Simulation summary

FeZn (Pm-3m) / LDA / N(E) within ~0.2 eV of EF 1.003 states/eV per atom / mean magnitude of the group velocity on the Fermi surface 2.741 10⁵ m/s / near-EF spin polarization -70.87 % / largest atomic spin magnetic moment 1.812 μB
tetragonal Zr₂GeSiO₈ (I4̄, No. 82), +1.6% strain applied along the [100] axis / PBEsol / theoretical smallest direct gap 3.977 eV
La2Sc2Si3 (P-6m2), at 1.5 GPa / PBE / theoretical band gap 0.00 eV
monoclinic Mg₃Zn₅O₈ (Cm, No. 8) / rigid-ion Morse (force field) / volume 11.8 Å3/atom
hexagonal TiReGe (P6̄2m, No. 189), +2% strain applied along the [112̄0] axis / PBE / E_strained − E_unstrained 4.499 meV per atom / uniaxial tensile stress (negative in compression) 4.718 GPa
tetragonal TaVS₅ (I4mm, No. 107), pressure: 3 GPa / PBEsol / volume 29.4 Å3/atom
cubic PbCaFeTaO₆ (F4̄3m, No. 216), pressure: 6 GPa / PBE (remark: doubtful) / largest atomic spin magnetic moment 0.838 μB
hexagonal Hf₃Bi₂S₃ (P6̄2m, No. 189) / MACE-MPA-0 (machine-learned potential) / lowest zone-center optical phonon frequency (negative if imaginary) 67.26 cm⁻¹
trigonal TiSn₂S₃Se₃ (P3m1, No. 156), (0001)-plane biaxial strain: -2.25% / PBE+D3(BJ) / E_strained − E_unstrained 10.79 meV per atom / direction-averaged in-plane stress σip (positive for tension) -3.312 GPa
Au (Fm-3m) / PBEsol / elastic stiffness coefficient c44 35.32 GPa; vs experimental value: C44 42.4 GPa (cubic, 298 K)
CdHgI4 (P-4m2), -0.75% biaxial strain in the (001) plane / PBE+D3 / theoretical smallest direct gap 1.526 eV
Hf2SnSiO8 (I-4m2) / r2SCAN / volume 11.9 Å3/atom
rhombohedral trinickel disulfide (R32, No. 155), -0.8% strain applied along the [112̄0] axis / PBEsol / volume 12.8 Å3/atom; vs experimental value: unstrained Ni3S2 (R32): volume 13.60 Å³/atom (diffraction)
beta′-AgZn, (001)-plane biaxial strain: +1% / r2SCAN / N(E) within ~0.2 eV of EF 0.233 states/eV per atom / mean magnitude of the group velocity on the Fermi surface 14.71 10⁵ m/s / E_strained − E_unstrained 0.734 meV per atom / direction-averaged in-plane stress σip (positive for tension) 0.771 GPa
hexagonal gallium nitride, (101̄0)-plane biaxial strain: +2.4% / Tersoff (force field) / E_strained − E_unstrained 14.71 meV per atom / direction-averaged in-plane stress σip (positive for tension) 8.447 GPa
gray antimony (Sb) / r2SCAN (remark: without LO-TO splitting) / maximum zone-center phonon frequency (no LO-TO splitting) 157 cm⁻¹; vs experimental value: highest zone-centre phonon 150.1 cm⁻¹ (rhombohedral beta-antimony, Raman microscopy)